formula, symmetry, experimental value, theory, mean atomic volume [Å³/atom]
In3Te4, R-3m, -, r²SCAN+rVV10, 31.0
Ca3 Li4 N6 Si2, "C2/c, monoclinic", -, r²SCAN+rVV10, 11.0
Ni7AuGa16S32, C2/m, -, r²SCAN+rVV10, 19.6
Er1 Mg1 Ni1, "P6̄2m, hexagonal", -, DFT-r2SCAN, 19.3
Co7 Ni5 Sc3, "Fm3̄m, cubic", -, DFT-r2SCAN, 12.7
Sr3Hf2O7, Ccce, -, r²SCAN+rVV10, 14.4
Pt5Te6, R-3m, -, r²SCAN+D4, 23.6
F5 K1 O1 Rb1 Sb1, "Cm, monoclinic", -, r²SCAN+rVV10, 15.7
Mo1 O48 Sn16 Ta1 Zr6, "P3̄1m, trigonal", -, DFT-r2SCAN, 12.1
Ru1 Si1, "Cmcm, orthorhombic", -, DFT-r2SCAN, 13.1
ordered NaCuMg₀.₅Zn₀.₅Te₂, "Pm, monoclinic", -, DFT-r2SCAN, 25.5
Al3 B12 Nb1 Ta2, "P6/mmm, hexagonal", -, DFT-r2SCAN, 8.8
Al1 Ca2 Fe1 O5, "P2₁/m, monoclinic", -, r²SCAN+U, 11.9
As2 Na1 Sn2, "R3̄m, rhombohedral", volume = 25.55 Å³/atom (diffraction), DFT-r2SCAN, 26.0
Cu1 Ir1 Ni6, "Fm3̄m, cubic", -, DFT-r2SCAN, 11.2
Cu2 Ni2 Sn1 Zn3, "P4̄m2, tetragonal", -, DFT-HSE06, 13.3
F1 O3 V1 Zn1, "Pca2₁, orthorhombic", -, r²SCAN+rVV10, 10.2
Si9O4N7, P21, -, DFT-r2SCAN, 12.6
Cd1 Te1, -, volume = 34.01 Å³/atom (diffraction), r²SCAN+rVV10, 34.6
Ag2Pt3HfSe6, Cm, -, DFT-r2SCAN, 21.2
Bi4 Co1 Mn4 Na1, "C2/m, monoclinic", -, DFT-r2SCAN, 22.7
Nb1 Rb3 S3 Te1, "Pmc2₁, orthorhombic", -, r²SCAN+rVV10, 34.3
Al47PbSi16, I4/mmm, -, DFT-r2SCAN, 15.7
Al1 Li4 Lu1 N6 Si1 Sr2, "Cm, monoclinic", -, HSEsol, 12.2